Pb3Sn2Se4Te [Cm], In substituting for Pb (site 1 of 3), 1 in 9 by vdW-DF-C09 (remark: doubtful: the cells may differ in a second way, such as a distortion that only some of them made, so their differences needn't come from the stated change) → calculated widest band gap in the vicinity of the Fermi level 0.206 eV
Y6ZnGeN8 [P-42m], neutral N vacancy (next to 1 Ge), 32-atom cell by LC-ωPBE (remark: doubtful) → calculated widest band gap in the vicinity of the Fermi level 4.987 eV
Ba2V3O9 [#4] by DFT-r2SCAN → calculated widest band gap in the vicinity of the Fermi level 1.356 eV, calculated HOMO-LUMO energy gap ΔEHL 0.801 eV
GaAl6P6As [R3m], neutral Al vacancy (site 3 of 6), 42-atom cell by DFT-HSE06 → calculated widest band gap in the vicinity of the Fermi level 0.770 eV, calculated HOMO-LUMO energy gap ΔEHL 0.331 eV, net magnetic moment of the simulation cell (spin only) 3 μ_B, maximum atom-resolved spin moment 0.411 μ_B
LaYTa2O8 [#5] by SCAN → calculated widest band gap in the vicinity of the Fermi level 4.519 eV, calculated HOMO-LUMO energy gap ΔEHL 4.519 eV
CdHgTe2, Cu at the Hg position in a sheet, 1 in 8 by DFT-PBEsol → calculated widest band gap in the vicinity of the Fermi level 0.557 eV, calculated HOMO-LUMO energy gap ΔEHL 0.000 eV
Pb4SSe3 [Pmm2], neutral Cu interstitial, 32-atom cell by DFT-HSE06 → calculated widest band gap in the vicinity of the Fermi level 0.484 eV, calculated HOMO-LUMO energy gap ΔEHL 0.000 eV
SrTaNO2 [P4mm] by DFT-PBEsol → calculated widest band gap in the vicinity of the Fermi level 0.976 eV, calculated HOMO-LUMO energy gap ΔEHL 0.976 eV; vs experimental value: SrTaNO2 (tetragonal perovskite, I4/mcm): band gap = 2.1 eV (powder, diffuse reflectance)
LaLuNb2O8 [#3], neutral Li interstitial, 24-atom cell by DFT-HSE06 → calculated widest band gap in the vicinity of the Fermi level 4.411 eV, calculated HOMO-LUMO energy gap ΔEHL 0.000 eV, net magnetic moment of the simulation cell (spin only) 1 μ_B, maximum atom-resolved spin moment 0.219 μ_B
Cu2Al2STe3 [#5], Sb at the S position, 1 in 4 by DFT-HSE06 → calculated widest band gap in the vicinity of the Fermi level 1.431 eV, calculated HOMO-LUMO energy gap ΔEHL 0.000 eV
stannite Cu2ZnGeS4 by DFT-HSE06 → calculated widest band gap in the vicinity of the Fermi level 1.697 eV, calculated HOMO-LUMO energy gap ΔEHL 1.697 eV; vs experimental value: band gap = 2.25 eV (stannite, 300 K, direct)
AsTe2 [#4] by HSE12 (remark: doubtful) → calculated widest band gap in the vicinity of the Fermi level 0.434 eV, calculated HOMO-LUMO energy gap ΔEHL 0.434 eV
MgHgI2 [#194], Cl at the I position, 6.25% Cl by DD-r2SCANH (remark: doubtful: the cells may differ in a second way, such as a distortion that only some of them made, so their differences needn't come from the stated change) → calculated widest band gap in the vicinity of the Fermi level 4.665 eV, calculated HOMO-LUMO energy gap ΔEHL 4.665 eV
TeSe2 [#5], Ga at the Te position, 1 in 8 by HSE06+D3(BJ) → calculated widest band gap in the vicinity of the Fermi level 0.654 eV, calculated HOMO-LUMO energy gap ΔEHL 0.000 eV
double perovskite Sr2AlNbO6, Zr at the Sr position, 1 in 8 by DFT-HSE06 → calculated widest band gap in the vicinity of the Fermi level 2.945 eV, calculated HOMO-LUMO energy gap ΔEHL 1.579 eV
PbTiO3 [#15], P at the O position (site 2 of 3), 1 in 24 by HISS (remark: doubtful) → calculated widest band gap in the vicinity of the Fermi level 1.869 eV
Sr4SnO6 [#167], Ga at the Sn position, 1 in 4 by DFT-HSE06 → calculated widest band gap in the vicinity of the Fermi level 3.972 eV, calculated HOMO-LUMO energy gap ΔEHL 0.568 eV, net magnetic moment of the simulation cell (spin only) 1 μ_B, maximum atom-resolved spin moment 0.162 μ_B
kagome-staircase Ni3V2O8 by GW (G0W0 from r2SCAN) → calculated widest band gap in the vicinity of the Fermi level 3.430 eV, calculated HOMO-LUMO energy gap ΔEHL 3.430 eV; vs experimental value: band gap = 2.29 eV (Kagome staircase, single crystal, 300 K, optical absorption)
Ta2O5 [#59], In at the Ta position, 12.5% In by r2SCAN0 (remark: doubtful: the moment doesn't fit the electron count, so bands are partly filled on this k-mesh) → calculated widest band gap in the vicinity of the Fermi level 3.453 eV, calculated HOMO-LUMO energy gap ΔEHL 0.000 eV, net magnetic moment of the simulation cell (spin only) 0.500 μ_B, maximum atom-resolved spin moment 0.078 μ_B; vs experimental value: undoped Ta2O5 (phase not stated): band gap = 3.9 eV
CdSn2ZnO4 [#6], P at the O position (next to 1 Cd and 3 Sn), 1 in 16 by r2SCAN+D3(BJ) → calculated widest band gap in the vicinity of the Fermi level 0.713 eV, calculated HOMO-LUMO energy gap ΔEHL 0.000 eV
Ga3AlN4 [#160], neutral Al antisite on the Ga site (site 2 of 3), 32-atom cell by DFT-HSE06 → calculated widest band gap in the vicinity of the Fermi level 3.578 eV, calculated HOMO-LUMO energy gap ΔEHL 3.578 eV; vs experimental value: Ga3AlN4 (alloy, P63mc): band gap = 3.95 eV (film, 106 nm, 300 K, spectroscopic ellipsometry)
Li2BaSiTe4 [I-42m] by TM → calculated widest band gap in the vicinity of the Fermi level 0.875 eV, calculated HOMO-LUMO energy gap ΔEHL 0.875 eV
Na2AgTlCl6 [R3] by DFT-HSE06 → calculated widest band gap in the vicinity of the Fermi level 2.523 eV, calculated HOMO-LUMO energy gap ΔEHL 2.347 eV
RbAg3Se2 [#12] by M06-SX → calculated widest band gap in the vicinity of the Fermi level 1.031 eV, calculated HOMO-LUMO energy gap ΔEHL 1.031 eV
W2OF8 [#12] by DFT-HSE06 → calculated widest band gap in the vicinity of the Fermi level 5.072 eV, calculated HOMO-LUMO energy gap ΔEHL 1.066 eV
Ba3CaRu2O9 [P63/mmc], neutral Ca-on-Ba antisite (site 1 of 2), 30-atom cell by DFT-HSE06 (remark: not the ground state; doubtful: a missing or small moment may come from starting with too little spin, or none) → calculated widest band gap in the vicinity of the Fermi level 1.473 eV, calculated HOMO-LUMO energy gap ΔEHL 1.473 eV, net magnetic moment of the simulation cell (spin only) 8 μ_B, maximum atom-resolved spin moment 1.159 μ_B
MgPb3Sn2S6 [#156], Se at the S position (site 6 of 6), 1 in 18 by DFT-HSE06 (remark: doubtful: the cells may differ in a second way, such as a distortion that only some of them made, so their differences needn't come from the stated change) → calculated widest band gap in the vicinity of the Fermi level 1.063 eV, calculated HOMO-LUMO energy gap ΔEHL 1.063 eV
Mg3Cd3S4Te2 [Cm], neutral Mg interstitial, 36-atom cell by DFT-HSE06 (remark: doubtful: a label or description may not fit the structure that was computed) → calculated widest band gap in the vicinity of the Fermi level 0.757 eV, calculated HOMO-LUMO energy gap ΔEHL 0.000 eV
BaSnF6 [#225], neutral Cu interstitial, 32-atom cell by HSE12 (remark: doubtful) → calculated widest band gap in the vicinity of the Fermi level 2.102 eV
Cd3Hg2Se5 [#8], Ag at the Cd position (site 2 of 2), 1 in 9 by DFT-HSE06 → calculated widest band gap in the vicinity of the Fermi level 0.610 eV, calculated HOMO-LUMO energy gap ΔEHL 0.000 eV
KNaTa2O6 [#38] by TASK → calculated widest band gap in the vicinity of the Fermi level 3.324 eV, calculated HOMO-LUMO energy gap ΔEHL 3.324 eV
K2PbHgCl6 [#146], Rb at the K position (site 2 of 2), 1 in 6 by DFT-HSE06 → calculated widest band gap in the vicinity of the Fermi level 2.774 eV, calculated HOMO-LUMO energy gap ΔEHL 2.774 eV